{"compound": "monoclinic CsLiNaSb", "space_group": "P21/m", "method": "PBEsol", "electron effective mass [mₑ]": 0.18}
{"compound": "Sc5RhPd4", "space_group": "P4/mmm", "method": "WC", "near-Fermi-level density of states (DOS, window half-width ≈ 0.2 eV) [states/eV per atom]": 0.638}
{"compound": "trigonal SiSn", "space_group": "P3m1", "method": "r2SCAN", "harmonic mean of the directional hole effective masses [mₑ]": 0.120}
{"compound": "D022 Pd3Ta", "system": "(110) biaxial strain, ε = +0.5%", "method": "PBEsol", "V/N [Å³ per atom]": 15.1, "experiment": "unstrained Pd3Ta (I4/mmm): volume 15.01 Å³/atom (diffraction)"}
{"compound": "monoclinic Gd2Mn2O7", "space_group": "C2/m", "system": "-1.2% [100] uniaxial strain", "method": "PBEsol", "near-Fermi-level density of states (DOS, window half-width ≈ 0.4 eV) [states/eV per atom]": 0.309, "spin polarization near EF [%]": 84.80, "largest atomic spin magnetic moment [μ_B]": 6.823, "elastic strain energy [meV/atom]": 0.807, "stress along the uniaxial loading direction (positive for tension) [GPa]": -1.358}
{"compound": "orthorhombic Ag3HfPt2Sc2", "space_group": "Amm2", "system": "under 5 GPa", "method": "r2SCAN", "near-Fermi-level density of states (DOS, window half-width ≈ 0.2 eV) [states/eV per atom]": 0.522}
{"compound": "tetragonal FeGa5Nb", "space_group": "P4/mmm", "method": "PBEsol", "formation energy per atom [eV per atom]": -0.24}
{"compound": "Ca2MnO3", "space_group": "Immm", "method": "HSE06", "net magnetic moment μ [μB/atom]": 0.00}
{"compound": "MoP2", "space_group": "Cmc21", "method": "TPSS", "remark": "doubtful: it includes the strain energy of another functional's geometry", "energy per atom referenced to the C2/m structure [meV/atom]": -23.73}
{"compound": "tetragonal GaO2SbSe", "space_group": "P4mm", "system": "(001) biaxial strain, ε = +0.75%", "method": "MACE-MPA-0 (machine-learned potential)", "elastic strain energy [meV/atom]": 1.118, "mean biaxial stress (tension positive) [GPa]": 1.395}
{"compound": "Mg4RuAu3", "space_group": "P4/mmm", "method": "PET-OMat-S (machine-learned potential)", "C44 [GPa]": 51.36, "Voigt-Reuss-Hill Poisson ratio ν_VRH": 0.337, "longitudinal wave speed cL in a polycrystal [km/s]": 3.650, "transverse sound velocity vt of the polycrystalline aggregate [km/s]": 1.811, "Debye temperature derived from elastic moduli [K]": 233.9}
{"compound": "Pb2Mg2SSe3", "space_group": "P4mm", "system": "-1.5% biaxial strain in the (110) plane", "method": "GLLB-SC", "harmonic mean of the directional hole effective masses [mₑ]": 0.304}
{"compound": "rhombohedral Ba2Ni3Pt", "space_group": "R-3m", "method": "WC", "V/N [Å³ per atom]": 18.4}
{"compound": "tetragonal AsHfMn2P", "space_group": "P4/mmm", "method": "RPA@r2SCAN", "formation energy per atom [eV per atom]": -0.49}
{"compound": "Ba2CoAgN2", "space_group": "Pmmm", "method": "PET-OMat-S (machine-learned potential)", "formation energy per atom [eV per atom]": -0.27}
{"compound": "cubic MnPt4Sc", "space_group": "F-43m", "method": "r2SCAN", "density [g/cc]": 14.27, "average nearest-neighbour interatomic distance [Å]": 2.772, "length of lattice vector a [Å]": 7.427, "mean Pt-site bond distance (CN = 6) [Å]": 2.626}